1. tetragonal HfNb2N3 (I4/mmm, #139), on the lattice of HfZr2N3: GGA-PBEsol (remark: doubtful) density of states within about 0.2 eV of the Fermi energy 0.425 states/eV per atom
2. AlB2-type yttrium diboride, -2.4% biaxial strain in the (0001) plane: GGA-PBEsol density of states within about 0.2 eV of the Fermi energy 0.360 states/eV per atom, mean Fermi velocity ⟨v_F⟩ 5.891 10⁵ m/s, direction-averaged Drude plasma frequency 5.546 eV, basal-plane Drude plasma energy ħω_p 5.854 eV, c-axis Drude plasma frequency 4.871 eV, direction-averaged resistivity scaling figure of merit (ρ_0λ) 10.19 10⁻¹⁶ Ω m²
3. Na (Im-3m): RPBE density of states within about 0.2 eV of the Fermi energy 0.446 states/eV per atom, mean Fermi velocity ⟨v_F⟩ 11.22 10⁵ m/s, direction-averaged Drude plasma frequency 6.049 eV, direction-averaged resistivity scaling figure of merit (ρ_0λ) 14.49 10⁻¹⁶ Ω m²; vs expt.: plasma energy 5.7 eV (Drude fit to optical data)
4. β1-Cu3Al (Fm-3m, #225), +0.8% biaxial strain in the (001) plane: GGA-PBEsol density of states within about 0.2 eV of the Fermi energy 0.265 states/eV per atom, mean Fermi velocity ⟨v_F⟩ 11.81 10⁵ m/s, direction-averaged Drude plasma frequency 9.129 eV, basal-plane Drude plasma energy ħω_p 9.137 eV, c-axis Drude plasma frequency 9.113 eV, direction-averaged resistivity scaling figure of merit (ρ_0λ) 7.090 10⁻¹⁶ Ω m²
5. tetragonal ZrTaC2 (P4/mmm, #123): GGA-PBE density of states within about 0.2 eV of the Fermi energy 0.281 states/eV per atom, mean Fermi velocity ⟨v_F⟩ 7.645 10⁵ m/s
6. cubic VMoSi (F-43m, #216): GGA-PBEsol density of states within about 0.2 eV of the Fermi energy 0.785 states/eV per atom, mean Fermi velocity ⟨v_F⟩ 3.273 10⁵ m/s, electron spin polarization in an energy window around E_F 9.23 %, maximum site-projected spin moment 1.044 μ_B
7. B11 TiAg (P4/nmm): r²SCAN density of states within about 0.2 eV of the Fermi energy 0.425 states/eV per atom, direction-averaged Drude plasma frequency 4.435 eV, basal-plane Drude plasma energy ħω_p 4.827 eV, c-axis Drude plasma frequency 3.525 eV, direction-averaged resistivity scaling figure of merit (ρ_0λ) 17.73 10⁻¹⁶ Ω m², product of resistivity and electron mean free path in the ab plane 16.58 10⁻¹⁶ Ω m²
8. AlB2-type zirconium diboride (P6/mmm, #191): GGA-PBEsol density of states within about 0.2 eV of the Fermi energy 0.099 states/eV per atom, direction-averaged Drude plasma frequency 4.424 eV, basal-plane Drude plasma energy ħω_p 4.497 eV, c-axis Drude plasma frequency 4.273 eV, direction-averaged resistivity scaling figure of merit (ρ_0λ) 23.04 10⁻¹⁶ Ω m², product of resistivity and electron mean free path in the ab plane 22.22 10⁻¹⁶ Ω m²
9. tetragonal NaZnSb (sodium zinc antimonide) (P4/nmm, #129), at 2 GPa: optB86b-vdW density of states within about 0.2 eV of the Fermi energy 0.100 states/eV per atom
10. B2 RuTi: r²SCAN density of states within about 0.2 eV of the Fermi energy 0.226 states/eV per atom, mean Fermi velocity ⟨v_F⟩ 7.437 10⁵ m/s
11. hexagonal Au2PdSn (P-6m2, #187): GGA-PBEsol density of states within about 0.2 eV of the Fermi energy 0.469 states/eV per atom, mean Fermi velocity ⟨v_F⟩ 6.954 10⁵ m/s
12. Ir2P (Fm-3m): GGA-PBEsol density of states within about 0.2 eV of the Fermi energy 0.297 states/eV per atom, mean Fermi velocity ⟨v_F⟩ 9.979 10⁵ m/s, Voigt–Reuss–Hill shear modulus 103.1 GPa, polycrystalline Young's modulus (Hill) 278.2 GPa, C11 637.5 GPa, C12 141.4 GPa
13. B20 PtAl (P213): GGA-PBEsol density of states within about 0.2 eV of the Fermi energy 0.210 states/eV per atom, Voigt–Reuss–Hill shear modulus 81.09 GPa, polycrystalline Young's modulus (Hill) 214.8 GPa, C11 319.7 GPa, C12 145.7 GPa, C44 77.37 GPa
14. B2 CuZn: GGA-PBE density of states within about 0.2 eV of the Fermi energy 0.253 states/eV per atom, mean Fermi velocity ⟨v_F⟩ 13.44 10⁵ m/s, direction-averaged Drude plasma frequency 9.568 eV, direction-averaged resistivity scaling figure of merit (ρ_0λ) 7.307 10⁻¹⁶ Ω m²
15. B2 ScRu (Pm-3m): revPBE+SOC density of states within about 0.2 eV of the Fermi energy 0.880 states/eV per atom, mean Fermi velocity ⟨v_F⟩ 5.284 10⁵ m/s
16. TiB2 (P6/mmm), on the lattice of MgB2: r²SCAN density of states within about 0.2 eV of the Fermi energy 0.133 states/eV per atom